## Al3P2N [Cmc21, #36]
PET-OMAD-S (machine-learned potential) results
bulk modulus: 110 GPa

## TiWAlC [P-6m2, #187]
PET-OMAD-S (machine-learned potential) results
bulk modulus: 169 GPa

## AlB2-type magnesium diboride [P6/mmm, #191]
DFT (r2SCAN) results
bulk modulus: 153 GPa
observed: bulk modulus = 143.9 GPa (ceramic, resonant ultrasound spectroscopy)

## AgMo3 [P4/mmm]
DFT (r2SCAN) results
bulk modulus: 184 GPa

## BaAuSb [P63/mmc, #194]
DFT (PBEsol) results
bulk modulus: 52 GPa

## TiAgNiAl [P4mm]
MACE-MPA-0 (machine-learned potential) results
bulk modulus: 123 GPa

## TiTaAg2 [P-6m2, #187]
PET-OMAD-S (machine-learned potential) results
bulk modulus: 137 GPa

## V2CN [P-6m2, #187]
DFT (PBEsol) results
bulk modulus: 273 GPa

## NbAl2Ir [P4/mmm]
DFT (r2SCAN) results
bulk modulus: 192 GPa

## ordered InAs0.75Sb0.25 [P3m1, #156]
DFT (PBEsol) results
bulk modulus: 51 GPa

## sodium yttrium sulfide [R-3m, #166], external pressure of 2 GPa
DFT (PBEsol) results
bulk modulus: 58 GPa

## Li2PdGa [F-43m]
DFT (PBEsol) results
bulk modulus: 77 GPa

## wurtzite boron phosphide, external pressure of 16 GPa
PET-OMAD-S (machine-learned potential) results
bulk modulus: 222 GPa
observed: BP (F-43m) at ambient pressure: bulk modulus = 173 GPa

## carbon [Fd-3m, #227]
DFT (PBE) results
bulk modulus: 434 GPa
observed: bulk modulus = 435 GPa (diamond)

## silver [Fm-3m, #225]
DFT (PBEsol) results
bulk modulus: 119 GPa
observed: bulk modulus = 100.7 GPa (298 K, isothermal)

## ordered Cd0.5Zn0.5Se0.5Te0.5 [R3m, #160]
DFT (PBEsol) results
bulk modulus: 48 GPa

## AlWCAs [P3m1, #156]
PET-OMAD-S (machine-learned potential) results
bulk modulus: 146 GPa

## ordered Sc0.5Ga0.5N [P3m1, #156], biaxial ε∥ = +1.5%, (0001) plane
DFT (PBEsol) results
bulk modulus: 144 GPa

## HfMoSi [P3m1]
DFT (PBEsol) results
bulk modulus: 156 GPa

## TaMo [Pm-3m, #221]
DFT (PBEsol) results
bulk modulus: 249 GPa

## Ta2NbB6 [R-3m, #166]
DFT (PBEsol) results
bulk modulus: 314 GPa

## zinc-blende indium phosphide, -2% strain applied along the [111] axis
DFT (PBEsol) results
bulk modulus: 70 GPa
observed: unstrained InP (F-43m): bulk modulus = 72.5 GPa

## cubic cadmium sulfide [F-43m, #216], biaxial ε∥ = -3.6%, (001) plane
DFT (PBEsol) results
bulk modulus: 67 GPa
observed: unstrained CdS (greenockite, P63mc): bulk modulus = 60.7 GPa (single crystal, 298 K, adiabatic, constant electric field)

## RuCoSi [F-43m, #216]
DFT (PBEsol) results
bulk modulus: 222 GPa

## CsCl-type SiRu [Pm-3m, #221]
PET-OMAD-S (machine-learned potential) results
bulk modulus: 250 GPa

## KF [Fm-3m], at 5 GPa
PET-OMAD-S (machine-learned potential) results
bulk modulus: 57 GPa
observed: KF (NaCl structure, Fm-3m) at ambient pressure: bulk modulus = 30.5 GPa (298 K, adiabatic)

## AlMo3 [P4/mmm, #123]
PET-MAD-S 1.6 (machine-learned potential) results
bulk modulus: 194 GPa

## osmium dioxide [P42/mnm, #136], external pressure of 7.5 GPa
DFT (PBEsol) results
bulk modulus: 349 GPa

## B8P7N [P3m1, #156]
PET-OMAD-S (machine-learned potential) results
bulk modulus: 177 GPa

## Lu3PbC [Pm-3m, #221]
DFT (PBEsol) results
bulk modulus: 91 GPa

## K4Mg4SbP3 [I4mm]
PET-OMAD-S (machine-learned potential) results
bulk modulus: 27 GPa

## ThCr2Si2-type LaCo2Si2 [I4/mmm]
PET-OMAD-S (machine-learned potential) results
bulk modulus: 126 GPa